Simulation summary

Q: What does DFT (PBE) give for copper cobalt selenide (Cu2CoSe3) in P-6m2?
A: The lattice constant a is 3.985 Å, the lattice constant c is 17.53 Å, the density is 5.827 g/cm³ and the mean distance to the nearest neighbour is 2.361 Å.

Q: What does DFT (PBE) give for ZrMoN2 in P-3m1 (+0.5% biaxial strain in the (11-20) plane)?
A: The lattice constant a is 2.977 Å, the lattice constant c is 5.873 Å, the density is 7.960 g/cm³, the mean distance to the nearest neighbour is 2.231 Å, the shortest distance from Mo to its first shell of neighbours is 2.205 Å and the longest distance from Mo to its first shell of neighbours is 2.207 Å.

Q: What does DFT (PBE) give for BaSrOSe in P4/mmm (at 6 GPa)?
A: The lattice constant a is 4.053 Å, the lattice constant c is 6.061 Å, the density is 5.336 g/cm³, the mean distance to the nearest neighbour is 2.866 Å, the shortest distance from O to its first shell of neighbours is 2.866 Å and the longest distance from O to its first shell of neighbours is 3.030 Å.

Q: What does DFT (PBEsol) give for intermetallic Ru2CoNi in R-3m?
A: The lattice constant a is 2.584 Å, the lattice constant c is 24.84 Å, the density is 11.09 g/cm³, the mean distance to the nearest neighbour is 2.541 Å, the shortest distance from Co to its first shell of neighbours is 2.531 Å and the longest distance from Co to its first shell of neighbours is 2.584 Å.

Q: What does DFT-LDA give for GaAl2P3 in P3m1 (-0.8% biaxial strain in the (0001) plane)?
A: The lattice constant a is 3.802 Å, the lattice constant c is 9.429 Å, the density is 3.047 g/cm³, the mean distance to the nearest neighbour is 2.335 Å, the shortest distance from Al to its first shell of neighbours is 2.336 Å and the longest distance from Al to its first shell of neighbours is 2.353 Å.

Q: What does DFT (PBEsol) give for intermetallic Ti2Sn in P63/mmc (+1% biaxial strain in the (0001) plane)?
A: The lattice constant a is 4.738 Å, the lattice constant c is 5.548 Å, the density is 6.603 g/cm³, the mean distance to the nearest neighbour is 2.748 Å, the shortest distance from Ti to its first shell of neighbours is 2.736 Å and the longest distance from Ti to its first shell of neighbours is 3.067 Å.
Measurements on unstrained Ti2Sn (Ni2In type, P63/mmc) find a = 4.653, c = 5.7 Å.

Task: estimate the DFT (PBEsol) result for indium aluminum phosphide (In3Al2P5) in R3m (+0.8% uniaxial strain along [0001]).
Answer: lattice constant a 4.032 Å, lattice constant c 49.95 Å, density 3.919 g/cm³, mean distance to the nearest neighbour 2.448 Å, shortest distance from Al to its first shell of neighbours 2.365 Å and longest distance from Al to its first shell of neighbours 2.438 Å

Q: What does DFT (PBEsol) give for half-Heusler TiPtGe in F-43m (+0.5% biaxial strain in the (111) plane)?
A: The lattice constant a is 5.932 Å, the density is 10.04 g/cm³, the mean distance to the nearest neighbour is 2.561 Å, the shortest distance from Pt to its first shell of neighbours is 2.560 Å, the longest distance from Pt to its first shell of neighbours is 2.571 Å and the strain normal to the (111) plane is -0.387 %.
In the lab, unstrained TiPtGe (F-43m) shows a = 5.935 Å (powder, diffraction).

Task: estimate the PBE+D3(BJ) result for S in P3221 (at 1 GPa).
Answer: lattice constant a 4.139 Å, lattice constant c 4.438 Å, density 2.426 g/cm³, mean distance to the nearest neighbour 2.088 Å and mean distance from the S site to its 6 nearest neighbours 2.900 Å
In experiments on S (octahedral (orthorhombic), Fddd) at ambient pressure, the density is 2.07 g/cm³ (273 K).

Q: What does rev-vdW-DF2 give for PbCr2GeO6 in P4mm?
A: The lattice constant a is 3.701 Å, the lattice constant c is 9.123 Å, the density is 6.377 g/cm³ and the mean distance to the nearest neighbour is 1.912 Å.

Task: estimate the DFT (r2SCAN) result for hafnium zirconium oxide (Hf2ZrO6) in I4/mmm.
Answer: lattice constant a 3.573 Å, lattice constant c 15.16 Å, density 9.339 g/cm³, mean distance to the nearest neighbour 2.184 Å, shortest distance from O to its first shell of neighbours 2.182 Å and longest distance from O to its first shell of neighbours 2.197 Å

Task: estimate the DFT (r2SCAN) result for Cd3ZnSe4 in Pm (+2.4% uniaxial strain along [100]).
Answer: lattice constant a 7.131 Å, lattice constant b 4.209 Å, lattice constant c 7.335 Å, density 5.418 g/cm³, mean distance to the nearest neighbour 2.566 Å and shortest distance from Zn to its first shell of neighbours 2.472 Å

Task: estimate the DFT (PBE) result for K2TaNbO6 in R3m.
Answer: lattice constant a 5.712 Å, lattice constant c 14.03 Å, density 5.633 g/cm³, mean distance to the nearest neighbour 2.100 Å, shortest distance from O to its first shell of neighbours 1.925 Å and longest distance from O to its first shell of neighbours 2.123 Å

Q: What does DFT (PBE) give for lanthanum yttrium titanium oxide (La2YTi3O9) in P-3m1?
A: The lattice constant a is 5.568 Å, the lattice constant c is 6.798 Å, the density is 5.953 g/cm³, the mean distance to the nearest neighbour is 2.118 Å, the shortest distance from Ti to its first shell of neighbours is 1.964 Å and the longest distance from Ti to its first shell of neighbours is 1.969 Å.

Task: estimate the DFT (PBE) result for GeZn2PSb in P4mm (at 3 GPa).
Answer: lattice constant a 3.890 Å, lattice constant c 7.016 Å, density 5.571 g/cm³, mean distance to the nearest neighbour 2.659 Å, shortest distance from Zn to its first shell of neighbours 2.596 Å and longest distance from Zn to its first shell of neighbours 2.961 Å

Task: estimate the PBE+D3(BJ) result for niobium chloride (NbCl4) in C2/m (at 2 GPa).
Answer: lattice constant a 11.26 Å, lattice constant b 6.719 Å, lattice constant c 7.957 Å, density 3.499 g/cm³, mean distance to the nearest neighbour 2.366 Å and shortest distance from Cl to its first shell of neighbours 2.301 Å
In experiments on NbCl4 (C2/m), b = 6.838 Å (powder X-ray diffraction, on the paper's own axes). In experiments on NbCl4 (C2/m) at ambient pressure, the density is 3.23 g/cm³.

Task: estimate the DFT (PBEsol) result for cadmium zinc sulfide (CdZn4S5) in R3m (-2.4% biaxial strain in the (0001) plane).
Answer: lattice constant a 3.751 Å, lattice constant c 48.34 Å, density 4.520 g/cm³, mean distance to the nearest neighbour 2.322 Å, shortest distance from Cd to its first shell of neighbours 2.458 Å and longest distance from Cd to its first shell of neighbours 2.494 Å

Task: estimate the DFT (PBEsol) result for ferroelectric orthorhombic ZrO2 (-1.2% uniaxial strain along [001]).
Answer: lattice constant a 5.272 Å, lattice constant b 5.069 Å, lattice constant c 5.013 Å, density 6.109 g/cm³, mean distance to the nearest neighbour 2.066 Å and shortest distance from O to its first shell of neighbours 2.037 Å
In the lab, ZrO2 (Pca21) shows a = 5.26, b = 5.068, c = 5.077 Å (diffraction, on the paper's own axes). In the lab, unstrained ZrO2 (α, P21/c) shows a density of 5.68 g/cm³.

Q: What does DFT (PBEsol) give for iron nickel boride (FeNiB2) in Imma (+3% biaxial strain in the (001) plane)?
A: The lattice constant a is 2.993 Å, the lattice constant b is 3.031 Å, the lattice constant c is 14.22 Å, the density is 7.014 g/cm³, the mean distance to the nearest neighbour is 1.925 Å and the shortest distance from B to its first shell of neighbours is 1.800 Å.

Q: What does DFT (PBEsol) give for tungsten molybdenum silicide (WMo2Si6) in C222 (+0.75% biaxial strain in the (010) plane)?
A: The lattice constant a is 4.614 Å, the lattice constant b is 7.897 Å, the lattice constant c is 6.630 Å, the density is 7.482 g/cm³, the mean distance to the nearest neighbour is 2.567 Å and the shortest distance from W to its first shell of neighbours is 2.589 Å.

Q: What does DFT (PBEsol) give for Ta2O5 in Pmmn?
A: The lattice constant a is 3.845 Å, the lattice constant b is 13.01 Å, the lattice constant c is 3.868 Å, the density is 7.583 g/cm³, the mean distance to the nearest neighbour is 1.929 Å and the shortest distance from Ta to its first shell of neighbours is 1.903 Å.
As measured, Ta2O5 (orthorhombic) has a density of 8.02 g/cm³ (theoretical density).

Q: What does DFT (PBEsol) give for Li2Sr2CTe in Pmn21?
A: The lattice constant a is 4.110 Å, the lattice constant b is 7.515 Å, the lattice constant c is 8.452 Å, the density is 4.183 g/cm³, the mean distance to the nearest neighbour is 2.526 Å and the shortest distance from Te to its first shell of neighbours is 2.772 Å.

Task: estimate the DFT (PBE) result for calcium cobalt zinc phosphide (Ca3Co2Zn2P4) in P-3m1.
Answer: lattice constant a 3.903 Å and lattice constant c 15.35 Å

Task: estimate the DFT (r2SCAN) result for lithium gold oxide (LiAuO) in C2/c (at 2.5 GPa).
Answer: lattice constant a 6.756 Å, lattice constant b 7.408 Å, lattice constant c 6.336 Å, density 9.406 g/cm³, mean distance to the nearest neighbour 1.940 Å and mean distance from the Au site to its 2 nearest neighbours 2.061 Å

Task: estimate the PBE+U result for magnesium manganese chromium oxide (MgMnCr4O8) in I-4m2.
Answer: lattice constant a 6.049 Å and lattice constant c 8.488 Å

Task: estimate the PBE+U result for nickel gold silver fluoride (Ni2AuAgF7) in Imma.
Answer: lattice constant a 7.171 Å, lattice constant b 10.31 Å and lattice constant c 8.116 Å

Task: estimate the DFT (PBEsol) result for HfTi3O8 in Cm (+2.4% biaxial strain in the (010) plane).
Answer: lattice constant a 12.73 Å, lattice constant b 3.727 Å, lattice constant c 6.792 Å, density 4.854 g/cm³, mean distance to the nearest neighbour 1.880 Å and shortest distance from Hf to its first shell of neighbours 1.974 Å

Q: What does PBE+D3(BJ) give for IrSe2 in P-3m1 (-1.2% biaxial strain in the (0001) plane)?
A: The lattice constant a is 3.634 Å, the lattice constant c is 5.025 Å, the density is 10.12 g/cm³, the mean distance to the nearest neighbour is 2.483 Å, the shortest distance from Ir to its first shell of neighbours is 2.483 Å and the longest distance from Ir to its first shell of neighbours is 2.483 Å.

Task: estimate the PBE+D3(BJ) result for NbWS2Se2 in P3m1.
Answer: lattice constant a 3.285 Å, lattice constant c 12.34 Å, density 7.182 g/cm³ and mean distance to the nearest neighbour 2.477 Å

Task: estimate the DFT (PBEsol) result for Li2La2Ti3O10 in I4/mmm (+1% biaxial strain in the (110) plane).
Answer: lattice constant a 3.843 Å, lattice constant c 26.51 Å, density 5.049 g/cm³, mean distance to the nearest neighbour 1.982 Å, shortest distance from Ti to its first shell of neighbours 1.778 Å and longest distance from Ti to its first shell of neighbours 1.964 Å
As measured, unstrained Li2La2Ti3O10 (I4/mmm) has a = 3.83, c = 26.56 Å (powder X-ray diffraction).

Q: What does DFT (PBEsol) give for CsCl-type RbI in Pm-3m?
A: The lattice constant a is 4.352 Å, the density is 4.278 g/cm³, the mean distance to the nearest neighbour is 3.769 Å, the shortest distance from Rb to its first shell of neighbours is 3.769 Å and the longest distance from Rb to its first shell of neighbours is 3.769 Å.
Measurements on RbI (NaCl type, Fm-3m) find a density of 3.55 g/cm³.

Task: estimate the DFT (PBEsol) result for indium gallium telluride (InGaTe2) in I4/mcm.
Answer: lattice constant a 8.235 Å, lattice constant c 6.696 Å, density 6.432 g/cm³ and mean distance to the nearest neighbour 2.832 Å